| Compound | Space group | Case | measured | Functional | Remark | Result |
|---|---|---|---|---|---|---|
| monoclinic V8Ni3Pd | C2/m | - | - | SevenNet-0 (machine-learned potential) | - | bulk modulus 196 GPa |
| tetragonal CoNi5 | P4/mmm | +0.8% uniaxial strain parallel to [110] | - | DFT-PBEsol | - | net magnetic moment 0.79 μB per atom |
| monoclinic AlGa2P2Sb | Cm | under biaxial strain of -2% in the (100) plane | - | DFT-PBEsol | - | computed band gap 0.43 eV |
| SrO | F-43m | on the lattice of BaO | unstrained SrO (phase not stated): smallest direct gap 5.79 eV (2 K, at X) | DFT-HSE06 | - | computed smallest direct gap 3.895 eV |
| trigonal Cd6Se3Te2S | P31m | - | - | DFT-PBEsol | - | hole mass (harmonic mean over directions) 0.182 m_e; shear modulus (Hill average) 14.80 GPa; Young's modulus (Hill average) 40.34 GPa; highest zone-centre vibration of the computed cell 268.5 cm⁻¹; energy of mixing from Cd2SeTe and Cd2SeS in the P3m1 structure -4.092 meV/atom; Poisson's ratio (Hill average) 0.363 |
| L21 ScCu2Ga | - | - | volume 14.59 Å³/atom (diffraction) | DFT-PBEsol | - | volume 14.2 Å³ per atom |
| K3P | P63/mmc | - | - | DFT-HSE06 | - | formation energy -0.23 eV per atom |
| cubic TiFeCoSi | F-43m | - | - | BEEF-vdW | - | density of states within about 0.2 eV of the Fermi level 0.495 states/eV per atom; mean Fermi velocity 2.239 10⁵ m/s; spin polarisation near the Fermi level 99.63 %; largest spin moment on one atom 0.632 μB |
| tetragonal NbRu2Pt | P4/mmm | - | - | PET-OMat-S (machine-learned potential) | - | bulk modulus 258 GPa |
| orthorhombic Sn4SiGe5 | Imm2 | - | - | optB88-vdW | - | volume 28.9 Å³ per atom |
| tetragonal Ga2AlAs3 | I-4m2 | - | - | DFT-r2SCAN | - | lowest optical phonon at the zone centre (negative if imaginary) 74.08 cm⁻¹; mean lattice thermal conductivity at 300 K 36.47 W/(m K); lattice thermal conductivity across the c axis at 300 K 39.61 W/(m K); mean lattice thermal conductivity at 300 K with a single isotope of each element 37.13 W/(m K) |
| L12 MnNi3 | Pm-3m | - | volume 11.60 Å³/atom (diffraction) | TM | - | volume 11.0 Å³ per atom |
| monoclinic HfZrS3Te | Cm | under biaxial strain of +0.75% in the (100) plane | - | rVV10 | without LO-TO splitting | highest zone-center phonon frequency 294 cm⁻¹ |
| orthorhombic Si2CGe | Fmm2 | -0.8% uniaxial strain parallel to [001] | - | GFN1-xTB (tight binding) | - | volume 17.7 Å³ per atom |
| trigonal NbVN | P31m | - | - | DFT-r2SCAN | - | volume 11.9 Å³ per atom |
| chalcopyrite AgTlSe2 | I-42d | under biaxial strain of -0.75% in the (100) plane | - | DFT-PBEsol | - | energy relative to the unstrained cell 0.352 meV/atom; mean in-plane stress, positive in tension -0.266 GPa |
| tetragonal Rb2MgGeTe4 | I-42m | - | - | PET-OMAD-S (machine-learned potential) | - | shear modulus (Hill average) 10.61 GPa; Young's modulus (Hill average) 26.53 GPa; elastic constant C11 30.77 GPa; elastic constant C12 9.85 GPa; elastic constant C13 8.67 GPa; elastic constant C33 44.87 GPa |
| orthorhombic CdZnS2 | Pmn21 | - | - | Stillinger-Weber (force field) | without LO-TO splitting | highest zone-center phonon frequency 453 cm⁻¹ |
| Mo2RuNi | Cmmm | - | - | DFT (LDA) | - | formation energy 0.01 eV per atom |
| IrPdCuAl | F-43m | +1% uniaxial strain along [110] | - | DFT-PBEsol | without LO-TO splitting | highest zone-center phonon frequency 303 cm⁻¹ |
| orthorhombic Sn4SSe2Te | Cmmm | - | - | DFT-r2SCAN | - | formation energy -0.36 eV per atom |
| cubic HfNiBi | F-43m | under biaxial strain of +3% in the (110) plane | - | SevenNet-0 (machine-learned potential) | without LO-TO splitting | highest zone-center phonon frequency 171 cm⁻¹ |
| tetragonal Co2NiCdN | P4/mmm | constrained to the Co2NiZnN lattice | - | r2SCAN-L | - | density of states within about 0.2 eV of the Fermi level 0.732 states/eV per atom; spin polarisation near the Fermi level -53.63 %; largest spin moment on one atom 1.067 μB |
| tetragonal In2AlP2As | I-4m2 | - | - | DFT-PBEsol | - | mean electron effective mass 0.08 electron masses |